Within HSE06 hybrid DFT, zircon-type VLuO4 (biaxially strained by +1.5% in the (001) plane) is found to have a computed band-gap energy of 4.58 eV. When unstrained VLuO4 (I41/amd) is measured, the band gap is 3.76 eV (optical absorption).
SrBa3Ge2O6 in P-3m1 was studied in HSE06 hybrid DFT, where its computed band-gap energy equals 3.12 eV.
ZnHg2Cd2Se5 in I-4m2 was studied in Stillinger-Weber (force field), where its B0 equals 55 GPa.
Within HSE06 hybrid DFT, Zn2GeSiAs4 in I-42m is found to have a computed direct band gap of 0.570 eV.
Within TASK, Cd3MgS2Se2 in R3m is found to have an average electron effective mass of 0.21 m_0.
Sc3O4Br in P4/mmm (constrained to the Lu3O4Br lattice) was studied in WC, where its computed direct band gap equals 2.061 eV.
Pd2Cu2Sn in C2/m was studied in LAK (remark: doubtful: it includes the strain energy of another functional's geometry), where its enthalpy of formation equals -0.16 eV atom⁻¹.
Sn2Ge3S5 in Immm was studied in MS-B86bl, where its enthalpy of formation equals -0.14 eV atom⁻¹.